First-principles data

InGa3TeSe3 in P3m1, +1% uniaxial strain along [11-20] | PBE+D3(BJ) | cell volume per atom: 27 A^3/atom
DyPtBi in No. 216 | PBE (remark: not the ground state) | density: 12.08 g/cm³ | avg. NN distance r_NN: 2.936 Å | a-axis lattice constant: 6.779 Å | Dy-site bond length averaged over the 4 nearest neighbours: 2.936 Å; vs experiment: a = 6.644 Å (single crystal)
aluminium chloride in No. 12 | PBE+D3(BJ) | a-axis lattice constant: 5.935 Å | cell length b: 10.27 Å | c: 6.177 Å | density: 2.475 g/cm³ | avg. NN distance r_NN: 2.329 Å | cell angle beta (conventional cell): 108.2 deg; vs experiment: a = 5.914, b = 10.234, c = 6.148 Å (diffraction structure refinement, on the paper's own axes), density = 2.44 g/cm³ (D015)
ordered CuCl0.5I0.5 in No. 99 | MACE-MPA-0+D3(BJ) (machine-learned potential) (remark: without LO-TO splitting) | ω_max(Γ): 192 cm⁻¹
NaCrVO4 in No. 62 | PBE+U | a-axis lattice constant: 9.304 Å | cell length b: 3.015 Å | c: 10.52 Å
Ba2PbSnO6 in P4/mmm | PBE | cell volume per atom: 16 A^3/atom
W4S3Se5 in P3m1, P3m1 order with 30% unlike pairs | PET-OMAD-S+D3(BJ) (machine-learned potential) | enthalpy of formation: -0.7 eV per atom
RuNi2Al6 in No. 164 | LDA | B_0: 125 GPa
Ba2Mn3As2O2 in No. 119 | HSE06 | calculated E_g: 0.0 eV
metallic lead in No. 229 | PBE | density: 10.76 g/cm³ | avg. NN distance r_NN: 3.463 Å | a-axis lattice constant: 3.999 Å | Pb-site bond length averaged over the 8 nearest neighbours: 3.463 Å; vs experiment: Pb (Fm-3m): density = 11340 kg/m³ (sheet)
SeBr in Aea2, at 4 GPa | rev-vdW-DF2 | a-axis lattice constant: 15.97 Å | cell length b: 6.234 Å | c: 3.891 Å | density: 5.450 g/cm³ | avg. NN distance r_NN: 2.517 Å | shortest Br–neighbor distance in the first coordination shell: 2.550 Å; vs experiment: SeBr (Aea2): a = 14.069, b = 6.744, c = 5.309 Å (diffraction, on the paper's own axes)
GaAl2N3 in No. 36 | PBEsol | d_max from Ga to its first coordination shell: 1.958 Å
ordered Ge0.75Si0.25 in No. 187, +2% strain applied along the [0001] axis | PBE | cell volume per atom: 23 A^3/atom
ScPb2NbO6 in No. 123 | MACE-MPA-0 (machine-learned potential) | enthalpy of formation: -2.4 eV per atom
La2Zn17 in No. 166 | PET-OMat-S (machine-learned potential) | enthalpy of formation: -0.3 eV per atom; vs experiment: formation enthalpy = -473.2 kJ/mol (powder, 298 K, solution calorimetry in liquid tin)
RuPd2Ni3Si3 in No. 38, +1.5% (001) biaxial strain | r2SCAN | DOS near E_F (about ±0.2 eV): 0.468 states/eV per atom